First-principles data

Formula, Symmetry, System, Functional, Remark, Result, expt.
BiSb₃Se₃Te₃, Cm, "neutral tellurium monovacancy (V(Te)) (site 3 of 3), 30 atoms/cell", HSE06, -, theoretical widest gap near the Fermi level 0.356 eV; theoretical gap between filled and empty levels 0.356 eV, -
Al₃NO₃, R-3m, "neutral nitrogen monovacancy (V(N)), 56 atoms/cell", PBEsol, -, theoretical widest gap near the Fermi level 2.770 eV; theoretical gap between filled and empty levels 0.209 eV, -
K₂Se₃, Cc, -, PBE0@PBE, -, theoretical widest gap near the Fermi level 1.975 eV; theoretical gap between filled and empty levels 1.975 eV, -
ordered W₀.₇₅Mo₀.₂₅S₁.₇₅Se₀.₂₅, P3m1, -, LDA, -, theoretical widest gap near the Fermi level 0.633 eV; theoretical gap between filled and empty levels 0.633 eV, -
Ga3Al2As2Sb3, Cm, "neutral Ga-on-Al antisite, 30-atom cell", HSE06@PBE, -, theoretical widest gap near the Fermi level 0.894 eV; theoretical gap between filled and empty levels 0.894 eV, -
orthorhombic LaScO3, Pnma, -, HSE06+D3(BJ)-ATM, -, theoretical widest gap near the Fermi level 5.894 eV; theoretical gap between filled and empty levels 5.894 eV, band gap 6.0 eV (onset of optical conductivity)
ordered Hf₀.₅Ti₀.₅O₂, P2₁, "neutral titanium monovacancy (V(Ti)), 24 atoms/cell", PBEsol, "doubtful: the moment doesn't fit the electron count, so bands are partly filled on this k-mesh", theoretical widest gap near the Fermi level 2.408 eV; theoretical gap between filled and empty levels 0.000 eV, "Hf0.5Ti0.5O2 (orthorhombic, Pbcn): optical gap 3.42 eV (nanostructure, nanocrystalline sputtered film, allowed indirect transition, optical transmission)"
K2NiF4-type ZrBa₂O₄, -, "neutral barium monovacancy (V(Ba)), 35 atoms/cell", PBE, -, theoretical widest gap near the Fermi level 3.265 eV; theoretical gap between filled and empty levels 0.000 eV, -
VNa₃O₄, I-42m, "molybdenum atom occupying a vanadium lattice site (Mo(V)), 1/4 substitution", r2SCANh, -, theoretical widest gap near the Fermi level 3.473 eV; theoretical gap between filled and empty levels 1.565 eV; net spin moment of the cell 1 μB; largest spin moment on one atom 0.376 μB, -
GeSiO4, C2221, "neutral Ge-on-Si antisite, 24-atom cell", HSE06+D3(BJ), -, theoretical widest gap near the Fermi level 5.969 eV; theoretical gap between filled and empty levels 5.969 eV, -
Al₅GaN₆, Cm, -, r2SCAN, -, theoretical widest gap near the Fermi level 4.379 eV; theoretical gap between filled and empty levels 4.379 eV, -
SnPb₂S₂Te, P3m1, "bismuth atom occupying a sulfur lattice site (Bi(S)) (next to 6 Pb), 1/8 substitution", vdW-DF-cx, -, theoretical widest gap near the Fermi level 0.256 eV; theoretical gap between filled and empty levels 0.000 eV, -
ordered ZnS₀.₅Se₀.₅, P3m1, "neutral selenium monovacancy (V(Se)) (site 2 of 3), 36 atoms/cell", PBEsol, -, theoretical widest gap near the Fermi level 1.369 eV; theoretical gap between filled and empty levels 1.369 eV, -
ordered Cs₀.₅Rb₀.₅Cl₀.₇₅Br₀.₂₅, Pmm2, "+0.8% biaxial strain in the (100) plane, {110} in the parent tetragonal cell", HSE06@PBE, -, theoretical widest gap near the Fermi level 5.722 eV; theoretical gap between filled and empty levels 5.722 eV, -
Cu2InAlSe4, I-4, "neutral Cu vacancy (site 2 of 2), 32-atom cell", LDA, -, theoretical widest gap near the Fermi level 0.338 eV; theoretical gap between filled and empty levels 0.000 eV, -
h-MgO, P6₃/mmc, -, mBJ, -, theoretical widest gap near the Fermi level 5.534 eV; theoretical gap between filled and empty levels 5.534 eV, "MgO (rock-salt, Fm-3m): band gap 7.8 eV (approximate)"